First-principles data

| Formula | Space group | Case | Functional | Remark | Volume [Å³ per atom] | measured |
|---|---|---|---|---|---|---|
| HfAsN | P4/nmm | - | PBEsol | - | 16.1 | - |
| SrYCd4 | I-4m2 | - | r²SCAN | - | 28.3 | - |
| Y-Pd-Al compound YPd2Al | P6_3/mmc | pressurized to 6 GPa | HSE06 | - | 17.9 | - |
| nickel platinum bromide (NiPtBr6) | R-3 | - | SOGGA | not the ground state | 23.2 | - |
| cesium rubidium aluminum sulfide (CsRbAl2S4) | C2 | - | vdW-DF2 | - | 31.3 | - |
| yttrium indium scandium oxide (YIn2Sc3O6) | C2/m | - | MACE-MPA-0 (machine-learned potential) | - | 16.5 | - |
| TiPtPdZn | I-4m2 | - | PET-OMat-S (machine-learned potential) | - | 14.9 | - |
| KRb3Sr4Bi3As | I4mm | - | optPBE-vdW | - | 45.6 | - |
| strontium barium silicide (SrBaSi) | P4_2/mmc | - | LDA | - | 36.6 | - |
| MgAg2SnS4 | I-4 | - | vdW-DF-cx | - | 23.9 | - |
| thallium hafnium bromide (Tl2HfBr6) | C2/m | - | HSE06 | - | 35.3 | - |
| KCl | Cmcm | - | PET-OMAD-S+D3(BJ) (machine-learned potential) | - | 35.7 | KCl (Fm-3m): volume 31.08 Å³/atom (298 K, diffraction) |
| V-Pd compound VPd7 | I4/mmm | - | PBEsol | - | 14.3 | - |
| In4Se2S | R-3m | at 1.5 GPa | r2SCAN+D3(BJ) | - | 24.1 | - |
| hexagonal close-packed Sr | - | - | PET-OMAD-S (machine-learned potential) | - | 52.1 | Sr (Fm-3m): volume 56.32 Å³/atom (diffraction) |
| Y-Mg-Ga compound YMgGa | P6_3mc | pressurized to 4 GPa | PET-OMat-S (machine-learned potential) | - | 21.4 | YMgGa (P-62m) at ambient pressure: volume 22.47 Å³/atom (293 K, diffraction) |
| KMg4SbBi2 | P4/mmm | uniaxially strained by +0.8% along [001] | PBEsol+D3(BJ) | - | 29.1 | - |
| magnesium cadmium mercury telluride (Mg2Cd2HgTe5) | R3m | pressurized to 3 GPa | PET-MAD-S 1.6 (machine-learned potential) | - | 32.3 | - |
| titanium platinum lead silicide (Ti2Pt2PbSi) | P-4m2 | - | PET-OMAD-S (machine-learned potential) | - | 18.5 | - |
| sodium iridium selenide (NaIrSe2) | R-3m | - | r²SCAN | - | 20.5 | - |
| barium molybdenum oxide (BaMo2O4) | Imma | - | r2SCAN0 | doubtful: it relaxed to a cell whose proportions differ from the given one's by over 8% | 14.6 | - |
| BaAuSn | P63/mmc | -0.75% biaxial strain in the (11-20) plane | r²SCAN | - | 31.9 | - |
| Ti2Sn3S7Se3 | P3m1 | uniaxially strained by -0.75% along [11-20] | r2SCAN+D3(BJ) | doubtful | 22.4 | - |
| Al4N2PAs | I-42m | - | r2SCAN+D3(BJ) | - | 15.0 | - |
| half-Heusler LuNiSb | - | pressurized to 4 GPa | PBEsol | - | 19.0 | LuNiSb (F-43m) at ambient pressure: volume 20.04 Å³/atom (diffraction) |
| Zr3SSe5 | P3m1 | pressurized to 1 GPa | PET-OMAD-S+D3(BJ) (machine-learned potential) | - | 21.7 | - |
| Ti4Se5 | I4/m | - | MACE-MPA-0 (machine-learned potential) | - | 18.9 | - |
| BaSr3Bi2In2S10 | Cm | - | r²SCAN | - | 26.0 | - |
| Y2Pd2CdHgGe4 | C222 | - | optPBE-vdW | - | 20.3 | - |
| Na-La-Au-Bi compound NaLaAuBi | F-43m | - | WC | - | 26.7 | - |
| cesium gallium selenide (CsGaSe2) | C2/c | - | PBEsol | - | 33.3 | - |
| WCo2 | Cmcm | - | PBEsol | - | 11.8 | - |